LaTaON2 (space group No. 24) by DFT (r2SCAN) => ΔE_f -2.2 eV atom⁻¹
cooperite (PtS) by r2SCAN, of the electrons alone, at long wavelengths => refraction index 3.580, linear birefringence 0.726
Rb6(TeO3)TeF2 (space group No. 8) by DFT (r2SCAN) => average volume per atom 27 Å³/atom
cinnabar HgTe (space group No. 152) by hybrid DFT (HSE06) => calculated min. direct gap 1.42 eV [measured: HgTe (F-43m): band gap = 0 eV (a semimetal, at an unstated temperature)]
double perovskite Sr2CdWO6 (space group No. 14), temperature: 300 by DFT (r2SCAN) => Wigner coherence term as a fraction of the total lattice thermal conductivity at 300 K (r2SCAN, Boltzmann transport) 18 %, four-phonon scattering fraction for heat-carrying modes at 300 K from the Boltzmann transport equation with r2SCAN 10 %
Gd2Mo2C2N (space group No. 12) by DFT (LDA) => absorption length at 30.4 nm (TDDFT) 12.5 nm, absorption length at 58.4 nm (TDDFT) 10.1 nm, R(30.4 nm) from TDDFT 1.57 %, R(58.4 nm) from TDDFT 6.6 %
K4SCl2 (space group No. 166) by r2SCAN+rVV10 => average volume per atom 36 Å³/atom
NaHoTi2O6 (space group No. 11) by DFT (r2SCAN) => crystal density 5.79 g/cc, energy relative to the most stable decomposition products 27 meV atom⁻¹